rev-vdW-DF2 predicts that Ge2TaAsTe5 (P3m1) has a mean atomic volume of 27.1 Å³/atom. DFT-LDA gives CdGeTe2 (I4/mcm) a mean atomic volume of 26.6 Å³/atom. r2SCAN meta-GGA gives the Ti-W compound Ti2W3 (Fmmm) (biaxially strained by -1.5% in the (010) plane) a mean atomic volume of 15.7 Å³/atom. r2SCAN meta-GGA gives SnSiO4 (Cmmm) (-1% uniaxial strain along [100]) a mean atomic volume of 9.8 Å³/atom. As measured, unstrained MgTe2 (Pa-3) has a volume of 28.89 Å³/atom (diffraction). DFT-LDA gives pyrite-type magnesium ditelluride (biaxially strained by +1.5% in the (111) plane) a mean atomic volume of 28.4 Å³/atom. DFT (PBE) gives the yttrium scandium indium nitride YScInN3 (P3m1) (biaxially strained by +1.5% in the (0001) plane) a mean atomic volume of 13.4 Å³/atom. DFT (PBEsol) gives the barium lead zirconium oxide BaPbZr2O6 (P4/mmm) a mean atomic volume of 14.4 Å³/atom. DFT (PBE) gives the bismuth ruthenium oxide BiRuO3 (R3c) (-1.5% uniaxial deformation along [0001]) a mean atomic volume of 12.2 Å³/atom. MACE-MPA-0 (machine-learned potential) predicts that the indium gallium aluminum sulfide InGa2AlS6 (R3) has a mean atomic volume of 19.4 Å³/atom. RPBE predicts that GaAlNSb (P-6m2) has a mean atomic volume of 21.6 Å³/atom. DFT (PBE) predicts that Pb6SSe2Te3 (C2) has a mean atomic volume of 32.3 Å³/atom. DFT (PBEsol) predicts that the Ti-Pt-Cu-Al compound TiPtCuAl3 (Amm2) (at p = 6 GPa) has a mean atomic volume of 13.8 Å³/atom. DFT-LDA gives PbSnSTe (R3m) (biaxially strained by -1% in the (0001) plane) a mean atomic volume of 27.0 Å³/atom. PET-OMat-S (machine-learned potential) gives the lanthanum gold cobalt germanide LaAuCoGe2 (I-4m2) a mean atomic volume of 19.4 Å³/atom. PET-MAD-S 1.6+D3(BJ) (machine-learned potential) predicts that In3AsSb2 (Imm2) has a mean atomic volume of 32.1 Å³/atom. PET-OMat-S (machine-learned potential) predicts that Ga3PAs2 (Cm) has a mean atomic volume of 22.8 Å³/atom. rigid-ion Morse (force field) predicts that TiSiO4 (P63mc) has a mean atomic volume of 20.0 Å³/atom. Measurements on unstrained Mo3TlTe3 (P63/m) find a volume of 25.20 Å³/atom (diffraction). DFT (PBEsol) predicts that the molybdenum thallium telluride Mo3TlTe3 (P63/m) (-2.4% uniaxial deformation along [0001]) has a mean atomic volume of 24.9 Å³/atom. SevenNet-0 (machine-learned potential) gives Sn2GeSi (P3m1) a mean atomic volume of 28.8 Å³/atom. DFT-LDA predicts that CsTiF3 (Pm-3m) has a mean atomic volume of 14.7 Å³/atom. PET-OMat-S (machine-learned potential) gives the zirconium molybdenum hafnium silicide ZrMo2HfSi4 (Pmm2) (at p = 4 GPa) a mean atomic volume of 16.1 Å³/atom. PET-MAD-S 1.6 (machine-learned potential) predicts that the Ag-Cu-In compound AgCu2In (F-43m) (at p = 8 GPa) has a mean atomic volume of 14.5 Å³/atom. DFT (PBEsol) gives PSe2F (Amm2) a mean atomic volume of 27.5 Å³/atom. r2SCAN meta-GGA gives the magnesium zinc oxide MgZnO2 (C2/m) (at p = 2.5 GPa) a mean atomic volume of 9.4 Å³/atom.